Computed values

Q: What does PBEsol+DMFT give for Fe5Al4Si [P4/mmm] (+1.5% biaxial strain in the (110) plane)?
A: The largest long-lived d-shell local moment in the paramagnetic state is 0.627 μB, the max. d-shell μ_inst is 1.739 μB and the quasi-particle mass in units of the bare band mass is 1.648.

Task: estimate the GGA-PBEsol result for Ag4LaZn2 [I4/mmm, No. 139].
Answer: bulk modulus 94 GPa

Task: estimate the r²SCAN result for Cd2STe3Zn2 [Pmm2, No. 25] (remark: without LO-TO splitting).
Answer: maximum zone-center phonon frequency (no LO-TO splitting) 250 1/cm

Q: What does HSE give for Ag2O6TeZn2 [C2/m, No. 12]?
A: The calculated lowest direct band-gap energy E_dir is 2.109 eV.

Task: estimate the HSE12s result for MgTiPtPd [F-43m].
Answer: DOS near EF (about ±0.2 eV) 0.538 states/eV per atom and average band velocity magnitude at EF 5.388 10⁵ m/s

Task: estimate the MACE-MPA-0 (machine-learned potential) result for Ag2CdGeSSeTe2 [Cm, No. 8].
Answer: bulk modulus 38 GPa

Task: estimate the r²SCAN+D3(BJ) result for MgS2Zn [Pna21, No. 33].
Answer: average ε∞ 4.486 and long-wavelength refractive index n∞ averaged over polarisation directions 2.118

Q: What does HSE give for Au4K4S3Se [Pm, No. 6] (remark: doubtful: it includes the strain energy of another functional's geometry)?
A: The E_mix (ref. KAuS and KAuSe, both Pnma) is 0.132 meV/atom.

As measured, unstrained AlN (P63mc) has a thermal conductivity of 250 W/(m K) (ceramic) and a thermal conductivity of 170 W/(m K) (manufacturer's data).
Q: What does r²SCAN give for AlN [Fm-3m] (+1.2% biaxial strain in the (001) plane)?
A: The lowest zone-center optical phonon frequency (negative if imaginary) is 422.7 1/cm, the κl,avg (300 K) is 68.10 W/(m K), the κL perpendicular to c at 300 K is 64.95 W/(m K), the κL along the c axis at 300 K is 74.40 W/(m K) and the Tr(κL)/3 at 300 K with zero isotopic mass variance is 68.14 W/(m K).

Task: estimate the WC result for GeK2Na2O4 [C2/m, No. 12] (in the K2Na2SnO4 lattice).
Answer: calculated lowest direct band-gap energy E_dir 0.842 eV

Task: estimate the SevenNet-0 (machine-learned potential) result for Ca2GaInP2 [P4mm, No. 99] (pressurized to 3 GPa) (remark: without LO-TO splitting).
Answer: maximum zone-center phonon frequency (no LO-TO splitting) 363 1/cm

Experimentally, AlNbO4 (C2/m) has a thermal conductivity of 2 W/(m K) (polycrystal, 90.6% dense, 298 K, laser flash with DSC heat capacity).
Task: estimate the PET-OMat-S+D3(BJ) (machine-learned potential) result for AlNbO4 [I-4m2, No. 119].
Answer: lowest zone-center optical phonon frequency (negative if imaginary) 167.7 1/cm, κl,avg (300 K) 12.02 W/(m K), κL perpendicular to c at 300 K 14.05 W/(m K), κL along the c axis at 300 K 7.942 W/(m K) and Tr(κL)/3 at 300 K with zero isotopic mass variance 12.02 W/(m K)